DFT-LDA run on MnPbCl6 [R3] finished: cell volume per atom = 23.3 Å³ per atom
r2SCAN meta-GGA run on Zr5C2N3 [C2/m] finished: cell volume per atom = 12.5 Å³ per atom
GGA-PBEsol run on Zr2NiZnAl2 [C2/m], -2% biaxial strain in the (001) plane finished: cell volume per atom = 16.1 Å³ per atom
GGA-PBEsol run on Pt2Ir2SiGe3 [Pm] finished: cell volume per atom = 15.5 Å³ per atom
AM05 run on InGaAlP3 [P3m1] finished: cell volume per atom = 22.0 Å³ per atom
GGA-PBE run on TiO2 [P63/mmc] finished: cell volume per atom = 24.8 Å³ per atom; vs experiment: TiO2 (P42/mnm): volume = 10.40 Å³/atom (diffraction)
r2SCAN+D3(BJ) run on Sb4S3Te3 [C2/m], -1% isotropic strain within the (001) plane finished: cell volume per atom = 28.8 Å³ per atom
GGA-PBEsol run on Hf3Ti3C4 [P3m1] finished: cell volume per atom = 13.5 Å³ per atom
SevenNet-0 (machine-learned potential) run on In4PAs3 [Amm2] finished: cell volume per atom = 28.7 Å³ per atom
r2SCAN meta-GGA run on Rb2As3 [Fmmm] finished: cell volume per atom = 35.8 Å³ per atom
PET-OMat-S (machine-learned potential) run on MnFeCo3Ni3 [R-3m] finished: cell volume per atom = 11.1 Å³ per atom
GGA-PBE run on RuTiAl2 [Fm-3m] finished: cell volume per atom = 14.7 Å³ per atom
DFT-LDA run on In2PAs [P3m1] finished: cell volume per atom = 25.9 Å³ per atom
EAM (force field) run on CoNiCu2 [Pmm2], -1% [100] uniaxial strain finished: cell volume per atom = 11.4 Å³ per atom
rev-vdW-DF2 run on Al3B5N8 [C2] finished: cell volume per atom = 8.8 Å³ per atom
GGA-PBEsol run on AlCoPtNi [Pmmm], +2% [001] uniaxial strain finished: cell volume per atom = 12.3 Å³ per atom
PET-MAD-S 1.6+D3(BJ) (machine-learned potential) run on AgAuBr2 [P3m1], under 0.5 GPa finished: cell volume per atom = 26.2 Å³ per atom
SevenNet-l3i5+D3(BJ) (machine-learned potential) run on LaH2F [P6/mmm], -2% [11-20] uniaxial strain finished: cell volume per atom = 16.3 Å³ per atom
RPBE run on orthorhombic MoGe2 finished: cell volume per atom = 16.3 Å³ per atom; vs experiment: volume = 15.65 Å³/atom (diffraction)
PET-OMAD-S (machine-learned potential) run on Ga3Al2NP4 [R3m] finished: cell volume per atom = 18.3 Å³ per atom
GGA-PBEsol run on ZrPb2O [Cmmm] finished: cell volume per atom = 24.1 Å³ per atom
GGA-PBE run on FeAl [Pm-3m], +1% biaxial strain in the (001) plane finished: cell volume per atom = 12.1 Å³ per atom; vs experiment: unstrained FeAl (Pm-3m): volume = 12.32 Å³/atom (diffraction)
DFT-LDA run on Cd5HgS6 [P3m1] finished: cell volume per atom = 24.5 Å³ per atom
GGA-PBEsol run on SiSn [P3m1] finished: cell volume per atom = 26.9 Å³ per atom